Simulation summary

compound, space group, case, functional, remark, result, measured
Cl3 Hg1 Tl1, #62, "(010) facet, 4.3 Å thick film", HSE, -, computed energy gap 4.26 eV, "bulk Cl3 Hg1 Tl1 (Pnma): band gap 2.74 eV (single crystal, 292 K, optical absorption edge)"
Al2 Y3 Zn9, #12, "neutral zinc vacancy (V_Zn) (8-fold site), supercell of 28 atoms", r²SCAN, -, DOS near EF (about ±0.4 eV) 0.479 states/eV per atom, -
Ag2 Ba5 Sn1, #69, "substitutional zinc impurity at the silver site (Zn_Ag), 1 in every 8 substituted", HSE, -, DOS near EF (about ±0.4 eV) 0.791 states/eV per atom, -
MgCo4Ge6, I-42m, "(001) surface, 4.3 Å film", r²SCAN, -, work function φ 5.04 eV, -
N5 Ti3 Zr2, #71, "(010) facet, 6.6 Å thick film", HSE, doubtful: it includes the strain energy of another functional's geometry, surface energy σ 1.39 J/m², -
GeSi5, Pmn21, "(010) surface, 11.6 Å film, hydrogen-capped", HSEsol, -, ionization energy 5.04 eV, -
Hf1 Ir2 Mg1, #225, "(110) facet, 4.5 Å thick film", MS1, doubtful, work function φ 4.41 eV, -
Au3 Pd4 Ta2, #12, -, r²SCAN, -, formation energy from the elements -0.34 eV per atom, -
N1 Nb1 Ta1, #164, -, r²SCAN, -, computed energy gap 0.00 eV, -
O7 Si2 Sn1 Zn1, #15, "substitutional cadmium impurity at the zinc site (Cd_Zn), 1 in every 4 substituted", r2SCAN-L, -, computed maximum bandgap in the neighbourhood of the Fermi energy 3.214 eV; computed energy gap between occupied and unoccupied states 3.214 eV, -
Ca2 O1 S3 Sr2, #44, -, GGA-PBEsol, -, volume 22.5 Å³ per atom, -
Co3 La7 Y1, #143, -, HSEsol, -, DOS near EF (about ±0.4 eV) 0.899 states/eV per atom, -
AgAuSn8, C222, -, LDA, -, computed energy gap 0.00 eV, -
Ba6 F1 O5, #12, "(010) facet, 11.6 Å thick film", HSE, -, DOS near EF (about ±0.2 eV) 0.228 states/eV per atom, -
Al2 In3 N8 Sc3, #156, "substitutional zinc impurity at the aluminum site (Zn_Al) (site 2 of 2), 1 in every 4 substituted", r²SCAN, -, "lattice parameter a 6.891 Å; lattice constant c 5.375 Å; ⟨dNN⟩ (dopant site, 4-fold coordination) 2.034 Å; volume change per atom 0.938 %", -
Sc2TiNbGe2, P-4m2, -, GGA-PBEsol, -, frequency of the lowest Γ-point optical mode (negative values denote imaginary frequencies) 123.1 cm⁻¹, -